- Ta₂O₅ (Pmmn), (010) surface plane, 19.5 Å thin film: DFT (PBEsol) ionization energy 5.64 eV
- delafossite LaCuO2 (R-3m), (11-20) surface, 9.5 Å film: DFT (PBEsol) EA 1.57 eV
- Al₂ClF₅ (I4/mmm): r2SCAN meta-GGA volume 13.3 Å³ per atom
- beta-Si₃N₄, (0001) surface plane, 7.3 Å thin film: optB88-vdW EA 4.13 eV [experimental value: Si3N4 (amorphous): electron affinity = 2.1 eV]
- AuCuSn₂ (P6̄m2), Bi_Sn defect (next to 6 Au), substitution level 1/16: DFT (PBEsol) (remark: doubtful) energy of substitution 0.54 eV
- MgAg5Cd4 (P4/mmm), Pd substituting for Ag (site 2 of 3), 10% Pd: DFT (PBE) density of states N(E) averaged over approximately EF ± 0.4 eV 0.267 states/eV per atom
- Rb₂AgSb (Cmcm), Mg_Ag defect, 25% Mg doping: DFT (PBEsol) lattice parameter a 10.97 Å, cell length b 8.570 Å, lattice constant c 6.321 Å, avg. dopant–NN distance (2 neighbors) 2.744 Å, per-atom volume change ΔV/V0 1.521 %
- rock-salt BaS: DFT (PBEsol) volume 32.2 Å³ per atom [experimental value: volume = 32.58 Å³/atom (diffraction)]
- In (Im3̄m): r2SCAN meta-GGA lattice parameter a 3.765 Å
- Na₂SeO₄ (Fddd), V_Se⁰ defect, 28 atoms per supercell: r²SCAN+rVV10 net μ_spin per cell 6 μB, largest on-site spin moment 1.280 μB
- Ni₄MnCu₃ (I4/mmm), Pd_Cu defect (next to 4 Cu and 8 Ni), 16.7% Pd doping: DFT (PBE) (remark: doubtful) density of states N(E) averaged over approximately EF ± 0.4 eV 0.924 states/eV per atom, spin polarisation of the electronic states near the Fermi level -28.63 %
- PdSe₂ (Pa3̄): r²SCAN+rVV10 density of states N(E) averaged over approximately EF ± 0.4 eV 0.555 states/eV per atom
- double perovskite Sr₂LiReO₆ (Fm3̄m): DFT (PBE) E_f -2.33 eV/atom
- HfTiNbN₃ (C2): PET-OMAD-S (machine-learned potential) volume 10.5 Å³ per atom
- AgCuIn₆ (C2/m): SevenNet-l3i5 (machine-learned potential) (remark: without LO-TO splitting) highest-frequency Γ mode without LO–TO splitting 162 cm-1
- tetragonal scheelite BiVO₄: r2SCAN meta-GGA D_calc 7.036 g/cm^3, ⟨dNN⟩ 1.846 Å, lattice parameter a 5.130 Å, lattice constant c 11.62 Å, mean bond length at the Bi site for 8-fold coordination 2.453 Å [experimental value: a = 5.147, c = 11.722 Å (tetragonal scheelite type); BiVO4 (pucherite, Pbcn): density = 6.57 g/cm³ (calculated from X-ray cell)]
- WMoSe4 (Pmma), sheet, 2 layers: HSE06@PBE EA 3.52 eV
- ZnGeAs2, (110) film, about 8 Å thick, with Bi for the outermost As: HSE06 hybrid DFT calculated energy gap 0.62 eV
- beta-LiAl (Fd3̄m), (110) surface plane, 4.5 Å thin film: r²SCAN+D3(BJ) WF 3.68 eV
- PtSSe, two-dimensional crystal: optB88-vdW (remark: doubtful) ionization energy 6.53 eV
- Ti₅Sn₃ (P6₃/mcm), V_Sn⁰ defect, Sn-rich environment, 32 atoms per supercell: DFT (PBEsol) ΔEf 3.67 eV
- TiAg₃ (Pm3̄m), (111) surface plane, 4.7 Å thin film: LDA (VWN) (remark: doubtful: it includes the strain energy of another functional's geometry) γ_surf 1.22 J/m²
- In2GaTe3 (Immm), neutral Te vacancy (site 1 of 2), 30-atom cell, from the pure elements: DFT-LDA (remark: doubtful: it includes the strain energy of another functional's geometry) ΔEf 1.83 eV
- TiCoNiSi6 (I4mm), (100) surface, 7.2 Å film: DFT (PBE) (remark: doubtful: it includes the strain energy of another functional's geometry) γ_surf 1.34 J/m²